DFT results

DFT (PBEsol) run on Ti2Ru4RhAl3 [P4mm, No. 99], -2.25% biaxial strain in the (110) plane, other dimensions held finished: DOS near EF (about ±0.2 eV) = 0.458 states/eV per atom, average in-plane normal stress (+ tensile, − compressive) = -13.50 GPa
DFT-LDA run on SrPbBr4 [P4/nmm, No. 129] (remark: doubtful: it includes the strain energy of another functional's geometry) finished: enthalpy of formation = -1.64 eV/atom
PET-MAD-S 1.6 (machine-learned potential) run on K2NiF4-type Sr2ZrO4, +1.6% biaxial strain in the (001) plane finished: mean atomic volume = 15.8 Å3/atom
PBE+U run on TiSiO4 [F-43m, No. 216], started as F-43m finished: mean atomic volume = 21.4 Å3/atom
r2SCAN meta-GGA run on Ba3HfTi2O9 [Amm2, No. 38], +2.4% uniaxial strain along [001] (remark: doubtful) finished: harmonic mean of the directional hole effective masses = 1.330 m_0, E(ε) − E(0) = 4.333 meV atom⁻¹
PET-OMAD-S (machine-learned potential) run on InGa4ScN6 [Cm, No. 8] finished: enthalpy of formation = -0.66 eV/atom
r2SCAN+rVV10 run on TiTeSe [P3m1, No. 156], on the lattice of PdTeSe (remark: doubtful) finished: DOS near EF (about ±0.2 eV) = 0.415 states/eV per atom
revPBE run on TiCoNi2Si4 [Pm, No. 6] (remark: doubtful: it includes the strain energy of another functional's geometry) finished: enthalpy of formation = -0.34 eV/atom
MS2 run on MnFe2Ni9 [P4/mmm, No. 123] (remark: doubtful: it includes the strain energy of another functional's geometry) finished: enthalpy of formation = -0.12 eV/atom
HSE03 run on NiClI, 2D slab, +1% biaxial strain in its plane (remark: doubtful) finished: ionization potential = 6.60 eV
MACE-MPA-0 (machine-learned potential) run on low quartz (SiO2), -2% uniaxial strain along [0001] finished: mean atomic volume = 13.2 Å3/atom [lab value: unstrained SiO2 (P3221): volume 12.58 Å³/atom (298 K, diffraction)]
DFT-LDA run on PbZnSSe [R3m, No. 160] finished: mean atomic volume = 26.5 Å3/atom
PET-OMat-S (machine-learned potential) run on MnFeP2 [Cc, No. 9] finished: compression modulus = 173 GPa
SevenNet-0 (machine-learned potential) run on Li2CuAs [Fm-3m, No. 225] (remark: without LO-TO splitting) finished: highest-frequency Γ mode without LO–TO splitting = 364 cm-1
DFT (PBEsol) run on tetragonal PtO (remark: without LO-TO splitting) finished: highest-frequency Γ mode without LO–TO splitting = 629 cm-1 [lab value: highest zone-centre phonon 657 cm⁻¹ (B1g, highest of Raman-active modes only, Raman scattering)]
DFT (PBEsol) run on Hg3SeTe2 [P-3m1, No. 164] finished: mass per unit volume = 10.07 g/cc, mean nearest-neighbour (NN) spacing = 2.928 angstrom, unit-cell edge length a = 4.165 angstrom, c = 10.27 angstrom, ⟨dNN⟩ (Hg site, 6-fold coordination) = 2.953 angstrom